Calculated properties

According to DFT (PBE), CSi$_3$ [R3m] has a volume of 15 Å³ per atom. According to MACE-MPA-0 (machine-learned potential), Pt$_4$MoTaSi$_6$ [Pm] (uniaxial strain ∥ [001]: -1.6%) has a volume of 15 Å³ per atom. At the SevenNet-0 (machine-learned potential) level, Pd$_2$EuSi$_2$ [I4/mmm] shows a volume of 18 Å³ per atom. At the Stillinger-Weber (force field) level, ZnHg$_2$Te$_3$ [P3m1] shows a volume of 32 Å³ per atom. At the PET-OMat-S (machine-learned potential) level, NiPtGe$_2$ [Pmn2$_1$] shows a volume of 15 Å³ per atom. According to DFT (PBE), Al$_3$Cu$_3$Ir$_2$ [P-6m2] has a volume of 15 Å³ per atom. At the vdW-DF2 level, IrRu$_2$TiO$_8$ [P2/m] shows a volume of 11 Å³ per atom. At the PET-OMat-S (machine-learned potential) level, Ga$_2$BiN$_3$ [P3m1] shows a volume of 15 Å³ per atom. At the DFT (PBEsol) level, SnSi$_5$C$_6$ [P3m1] shows a volume of 11 Å³ per atom. According to PET-OMAD-S (machine-learned potential), ordered Hf$_{0.5}$Zr$_{0.5}$N [P-6m2] has a volume of 12 Å³ per atom. According to DFT (PBE), HfWO5 [Pm] has a volume of 14 Å³ per atom. At the DFT (PBEsol) level, ordered In$_{0.6}$Ga$_{0.4}$P$_{0.4}$As$_{0.6}$ [R3m] (2 GPa) shows a volume of 24 Å³ per atom. At the PET-OMat-S (machine-learned potential) level, Al$_2$GaIn$_3$N$_6$ [P3m1] (under biaxial strain of -1.2% in the (11-20) plane) shows a volume of 13 Å³ per atom. According to DFT (PBEsol), YBi2O4Cl [P4/mmm] (+0.75% uniaxial strain along [001]) has a volume of 17 Å³ per atom. Experiment gives unstrained YBi2O4Cl (P4/mmm) a volume of 16.46 Å³/atom (diffraction). At the r²SCAN+rVV10 level, ordered PbZr$_{0.5}$Ti$_{0.5}$O$_3$ [P4/mmm] (2.5 GPa) shows a volume of 13 Å³ per atom. At the EAM (force field) level, NiAg2Al5 [Pmm2] (+1.2% biaxial strain in the (001) plane) (remark: doubtful: it relaxed to a cell whose proportions differ from the given one's by over 8%) shows a volume of 16 Å³ per atom.